Simulation summary

1. Mn₃Te₄Zn (space group P4̄3m): PBEsol net spin moment 1.85 Bohr magnetons per atom
2. K2RuCl3Br3 (space group R3m), +1% biaxial strain in the (0001) plane: revPBE net spin moment 0.22 Bohr magnetons per atom
3. K2Co2Nb4O13 (space group C2/m): r2SCAN net spin moment 0.29 Bohr magnetons per atom
4. ordered Ba₀.₅Sr₀.₅RuO₃ (space group Imm2), under biaxial strain of -1% in the (001) plane: r2SCAN net spin moment 0.40 Bohr magnetons per atom
5. O₆PbRu₂Sr (space group Fm3̄m): LAK net spin moment 0.41 Bohr magnetons per atom
6. CrO₈Tl₂V₃ (space group C2/m): r2SCAN net spin moment 0.50 Bohr magnetons per atom
7. NbWCo6 (space group P-6m2): r2SCAN (remark: doubtful) net spin moment 0.37 Bohr magnetons per atom
8. Fe2Pt3Pd3 (space group P4mm), +0.8% biaxial strain in the (001) plane: PBEsol net spin moment 1.05 Bohr magnetons per atom
9. Co₂MnNi (space group P4/mmm): optB88-vdW net spin moment 0.95 Bohr magnetons per atom
10. MnNi₂Sb (space group P4₂/mmc): LDA (remark: not the ground state) net spin moment 1.00 Bohr magnetons per atom [lab value: MnNi2Sb (Fm-3m): saturation moment per atom 0.805 μB (low-temperature magnetization)]
11. F₆Li₂V (space group P4₂/mnm): PBE+U net spin moment 0.11 Bohr magnetons per atom
12. BiFeLaO₆Sc (space group R3): r2SCAN (remark: not the ground state) net spin moment 0.50 Bohr magnetons per atom
13. CoFe (space group Pm3̄m): PBEsol net spin moment 2.21 Bohr magnetons per atom [lab value: saturation moment per atom 2.42 μB (ordered alloy)]
14. HfO₈Ti₂V (space group Pmmm): PBEsol net spin moment 0.08 Bohr magnetons per atom
15. MnNbSi₂ (space group P2₁), ε_[010] = +1.6%, uniaxial: PBEsol net spin moment 0.26 Bohr magnetons per atom
16. FeNi (space group Pm3̄m), lattice parameters set to FePd values: PBE net spin moment 1.87 Bohr magnetons per atom [lab value: unstrained Fe0.5Ni0.5 (alloy, Fm-3m): saturation moment per atom 1.69 μB (experimental value quoted from Swartzendruber et al.)]
17. silver chromium diselenide (space group R3m), under biaxial strain of +1.5% in the (112̄0) plane: PBE net spin moment 0.75 Bohr magnetons per atom [lab value: unstrained AgCrSe2 (hexagonal delafossite-type, polar R3m): saturation moment per atom 0.7 μB (single crystal, in a saturating field, pulsed-field magnetization)]
18. MnNiC2O6 (space group R-3): PBEsol net spin moment 0.30 Bohr magnetons per atom
19. CsCl-type CoSi (space group Pm3̄m): PBEsol net spin moment 0.24 Bohr magnetons per atom
20. Fe2PtNi (space group Pmm2): r2SCAN net spin moment 1.82 Bohr magnetons per atom
21. Ru4GeSi (space group P-6m2): r2SCAN net spin moment 0.44 Bohr magnetons per atom
22. Co₅La₃O₁₄Zr (space group P1): r2SCAN net spin moment 0.17 Bohr magnetons per atom
23. BNiZr (space group Pmmn): PBE net spin moment 0.00 Bohr magnetons per atom
24. HfO₆Pb₂Ru (space group C2/m): LDA net spin moment 0.20 Bohr magnetons per atom
25. Fe₃Ni₅PdPt₃ (space group Pm), +1.5% [100] uniaxial strain, lateral dimensions fixed: PBE net spin moment 1.19 Bohr magnetons per atom
26. CrLu₃O₈Pb (space group Cmcm): PBE+U net spin moment 0.08 Bohr magnetons per atom
27. Cs2AgCoF6 (space group Fm-3m): PBEsol net spin moment 0.34 Bohr magnetons per atom
28. MnPt2Ni9 (space group Cmmm): LDA net spin moment 0.72 Bohr magnetons per atom
29. CsCl-type nickel monoaluminide, lattice parameters set to NiMn values: PBE net spin moment 0.00 Bohr magnetons per atom
30. Fe₃Mn₂Pt₃ (space group Pmm2), lattice parameters set to Mn₂Fe₃Co₃ values: PBEsol net spin moment 0.21 Bohr magnetons per atom
31. Bi₂MnTe₄, 2D form: TPSS net spin moment 0.71 Bohr magnetons per atom
32. CoFe₂MnNi₈ (space group C2/m): PBEsol net spin moment 1.29 Bohr magnetons per atom